According to HISS, the point defect Mg_Zn (site 2 of 2) in CdHg3Zn2S6 (space group P3m1, No. 156) (1 of 6 replaced) has a calculated maximum gap around the Fermi energy of 1.647 eV and a calculated energy of the lowest unoccupied state relative to the highest occupied state of 1.647 eV.

According to HSE06, Ag substituting for Cd in chalcopyrite CdSnAs2 (space group I-42d) (1 in 8) (remark: doubtful) has a total spin magnetic moment of the cell of 0.250 μ_B and a largest local spin magnetic moment μ_spin of 0.028 μ_B.

According to PBEsol, Tl2HgSnTe4 (100) (space group I-42m, No. 121) (slab thickness = 12.6 Å) has a specific surface energy of 0.20 J/m^2.

At the PBEsol level, the point defect F_O (site 2 of 3) in CsTaP2O8 (space group C2/m, No. 12) (1 of 24 replaced) shows a total spin magnetic moment of the cell of 0.998 μ_B and a largest local spin magnetic moment μ_spin of 0.166 μ_B.

At the MACE-MPA-0 (machine-learned potential) level, In2Au2Sn (10-11) (space group P-3m1, No. 164) (slab thickness = 10.1 Å) shows a specific surface energy of 0.48 J/m^2.

According to r2SCAN, Ag4SiSe4 (010) (space group Cm, No. 8) (slab thickness = 13.2 Å) has a mean NN distance of 2.439 angstrom, a film thickness t from the outermost nuclear positions of 12.85 angstrom and a shortest nearest-neighbor distance of 2.241 angstrom.

According to r2SCAN, the (110) surface of Zr2FeIn (space group P4/mmm) (6.7 Å film) (remark: doubtful) has a largest local spin magnetic moment μ_spin of 2.308 μ_B.

According to r²SCAN+SOC, a neutral La-on-Al antisite in LaScAl2 (space group Fm-3m) (64-atom cell) has an electronic DOS in a window of about ±0.4 eV centered on the Fermi energy of 0.495 states/eV per atom.

According to HSE06+D3(BJ), Sb2Te3 (space group P-3m1, No. 164) has a calculated energy gap of 0.57 eV. As measured, Sb2Te3 (R-3m) has a band gap of 0.28 eV.

At the HSE06 level, BaScCuTe2Se (space group Cmc21, No. 36) (remark: doubtful: it includes the strain energy of another functional's geometry) shows a mixing energy relative to BaScCuTe3 and BaScCuSe3 in the Cmcm structure of 19.20 meV atom⁻¹.

According to r²SCAN+SOC, Au12CuIn3 (space group P4/mmm, No. 123) has an electronic DOS in a window of about ±0.4 eV centered on the Fermi energy of 0.317 states/eV per atom.

According to LDA, Co (0001) (space group P6/mmm, No. 191) (slab thickness = 4.0 Å) has a vacuum work function of 5.25 eV. Experiment gives Co (hcp, P63/mmc) a work function of 5.1 eV ((0001) face, 300 K, photoemission).

According to r2SCAN, the neutral point defect V_Ba in BaGa2O4 (space group Ama2, No. 40) (42-site supercell) has a total spin magnetic moment of the cell of 2 μ_B and a largest local spin magnetic moment μ_spin of 0.611 μ_B.

According to PBEsol, Y4BSe2S (space group Cmmm, No. 65) has a transverse acoustic velocity v_T in polycrystalline form of 3.208 km/s and an elastic-constant Debye temperature T_D of 380.4 K.

According to r²SCAN+SOC, the neutral point defect V_Ti in TiW2Al5 (space group P4/mmm, No. 123) (supercell size: 32 atoms, reference: pure elements) has a formation energy of 1.46 eV.

According to r2SCAN, Ta4B7P (space group Cmmm, No. 65) (pair in the close arrangement) has an electronic DOS in a window of about ±0.4 eV centered on the Fermi energy of 0.347 states/eV per atom.

At the LDA level, a neutral Te-on-In antisite (site 2 of 2) in In3Ga2Te5 (space group C2/m) (30-atom cell, from the pure elements) (remark: doubtful: it includes the strain energy of another functional's geometry) shows a formation energy of 0.79 eV.

At the HSE06 level, MgCd5S6 (space group R3, No. 146) shows a calculated maximum gap around the Fermi energy of 2.530 eV and a calculated energy of the lowest unoccupied state relative to the highest occupied state of 2.530 eV.

According to HSE06, ZnInAsSe (space group R3m, No. 160) has a calculated energy gap of 1.00 eV.

At the HSE06 level, Gd substituting for La (8-fold site) in La5CuBi3 (space group P63/mcm) (1 in 20) (remark: doubtful: the cells may be in different spin or electronic states, so their differences needn't come from the stated change) shows an electronic DOS in a window of about ±0.4 eV centered on the Fermi energy of 0.701 states/eV per atom and a total spin magnetic moment of the cell of 10.63 μ_B.

At the r²SCAN+SOC level, the (110) surface of ZrCd (space group P4/nmm) (8.7 Å film) shows an electronic DOS in a window of about ±0.2 eV centered on the Fermi energy of 0.798 states/eV per atom.

At the r2SCAN level, Au substituting for Co in Co2B (space group I4/mcm) (1 in 16) (remark: doubtful) shows a substitution energy of 2.35 eV.

At the PBEsol+DMFT level, Co4Sb4TeS3 (space group P1, No. 1) shows a largest screened d-shell local moment in the paramagnetic phase of 0.096 μ_B, a largest instantaneous d-shell magnetic moment of 1.361 μ_B and a QP mass enhancement of 1.234.

At the sX-LDA level, NaSrBi (space group P-62m, No. 189) shows a m_e* of 0.05 mₑ.

According to EV93, ScSeCl (space group Pmmn, No. 59) (remark: doubtful) has a hole effective mass (harmonic mean over directions) of 0.607 mₑ.

At the PET-OMAD-S (machine-learned potential) level, Y4InSnC2 (space group P-6m2, No. 187) shows a bulk modulus B_0 of 71 GPa.

According to PBEsol, ordered K0.5Li0.5Br (010) (space group Cmcm, No. 63) (slab thickness = 14.5 Å) has an ionisation energy of 6.64 eV.

At the r2SCAN level, Rb4IrO4 (space group I4/m, No. 87) (remark: not the ground state) shows a largest local spin magnetic moment μ_spin of 1.366 μ_B.

At the PBEsol level, Y2LuAu5 (space group Amm2) (remark: doubtful: the cell and its end members may not have kept one structure) shows a mixing energy relative to Y3Au5 and Lu3Au5 in the P-62m structure of -0.941 meV atom⁻¹.

According to PBEsol+DMFT, Sc7RuN8 (space group Fmmm, No. 69) (pair in the close arrangement) has a largest screened d-shell local moment in the paramagnetic phase of 0.515 μ_B and a largest instantaneous d-shell magnetic moment of 1.526 μ_B.

At the optB86b-vdW level, beta-Zn3As2O6 (remark: doubtful) shows a hole effective mass (harmonic mean over directions) of 2.957 mₑ.

According to r2SCAN, P substituting for Se (site 1 of 3) in a sheet of Hf2PtS3Se3 (1 in 9) has a substitution energy of 1.98 eV.